| crystal | symmetry | expt. | method | compression modulus [GPa] |
|---|---|---|---|---|
| TaP | P-6m2 | TaP (I41md): bulk modulus 225 GPa (synchrotron XRD in a diamond anvil cell) | PET-MAD-S 1.6 (machine-learned potential) | 163 |
| cadmoselite (cadmium selenide) | - | bulk modulus 53.2 GPa (ultrasonics) | PBE | 45 |